CaZn2N2 (P-3m1)
functional: HSEsol
calculated band gap: 2.0 eV
experiment: band gap = 1.92 eV (trigonal, isostructural to CaMg2N2, ceramic, 300 K, photoluminescence)

pyrite-type ZnS₂, at the r2SCAN geometry
functional: evGW0
calculated least direct gap: 3.28 eV

tetragonal FeTe (P4/nmm, #129)
functional: r2SCAN+rVV10, corrected for spin-orbit coupling
calculated band gap: 0.5 eV

cubic Ni₂MnIn (Fm3̄m, #225)
functional: revPBE+D3
remark: D3 may have made this false
formation energy: -0.1 eV/atom
experiment: formation enthalpy = -97.99 kJ/mol (298 K, direct reaction calorimetry)

trigonal Ba₃NiTa₂O₉ (P3̄m1, #164)
functional: PBEsol
calculated band gap: 1.6 eV

delta′-LiAl3 (Pm-3m)
functional: rev-vdW-DF2
formation energy: -0.1 eV/atom

CuAlTe2 (I-42d)
functional: r2SCAN0
calculated least direct gap: 3.18 eV
experiment: band gap = 2.06 eV (approximate)

MgNb2O6 (Pbcn)
functional: HSE06+D3
lattice constant a: 14.095 Å
lattice constant b: 5.646 Å
lattice constant c: 4.982 Å
experiment: a = 14.188, b = 5.7, c = 5.033 Å (diffraction, on the paper's own axes)

orthorhombic HoFeO₃ (Pnma, #62)
functional: r2SCANh
formation energy: -2.9 eV/atom
experiment: formation enthalpy = -1389 kJ/mol (compiled experimental thermochemistry)

α-CsCl
functional: r2SCAN0
remark: without LO-TO splitting
highest zone-center phonon: 96 cm-1
experiment: CsCl (Pm-3m): highest zone-centre phonon = 101 cm⁻¹ (film, far-infrared transmission)

trigonal Cr₂N (P3̄1m, #162)
functional: r2SCAN
lattice constant a: 4.852 Å
lattice constant c: 4.534 Å
experiment: a = 4.8, c = 4.47 Å (ε, hexagonal)

monoclinic Eu₂O₂(SO₄) (C2/c, #15)
functional: revPBE
calculated band gap: 0.0 eV

cubic Y2O3 (Ia-3), on the r2SCAN structure
functional: DD-r2SCANH with spin-orbit coupling
calculated band gap: 6.8 eV
experiment: band gap = 5.6 eV (approximate)

orthorhombic AgIO₃ (Pca2₁, #29)
functional: PBE
volume: 17 Å³/atom
experiment: volume = 15.94 Å³/atom (diffraction)

rhombohedral NaLuS₂ (R3̄m, #166)
functional: optB88-vdW
lattice constant a: 3.889 Å
lattice constant c: 19.788 Å
experiment: a = 3.891, c = 19.85 Å (300 K, diffraction)

monoclinic KYbSiS₄ (P2₁, #4)
functional: HSEsol
formation energy: -1.5 eV/atom